Computed values

formula & space group & system & method & average volume per atom [A^3/atom] & observed \\
\hline
Ga3PAsSb & P3m1 & -1% uniaxial strain along [0001] & DFT-r2SCAN & 24 & - \\
Hf2CaSrO6 & P4/mmm & - & DFT-PBEsol & 14 & - \\
AlGa4In3Sb8 & Pm & - & DFT-r2SCAN & 31 & - \\
Cu6Sc2Ge & C2/m & +1.5% axial strain in the [100] direction & DFT-PBEsol & 14 & - \\
Ga2InZnBa & Imm2 & - & PBEsol+D3(BJ) & 22 & - \\
SrSb4O6Br2 & I4/mmm & -1.5% isotropic strain within the (001) plane & r²SCAN+D3(BJ)-ATM & 18 & - \\
Hf3IrCu2Al3 & P-62m & at 12 GPa & PET-OMat-S (machine-learned potential) & 15 & - \\
CdZnMg2SeTe3 & Pm & - & MACE-MPA-0 (machine-learned potential) & 32 & - \\
Nb3Ag & Pm-3n & - & DFT (LDA) & 17 & - \\
grumiplucite (Bi2HgS4) & C2/m & - & DFT-PBEsol & 25 & volume 25.32 Å³/atom (diffraction) \\
RhSn & P213 & at 3 GPa & DFT-r2SCAN & 17 & RhSn (P213) at ambient pressure: volume 16.90 Å³/atom (diffraction) \\
NbHf3N4 & C2/c & - & DFT-PBEsol & 11 & - \\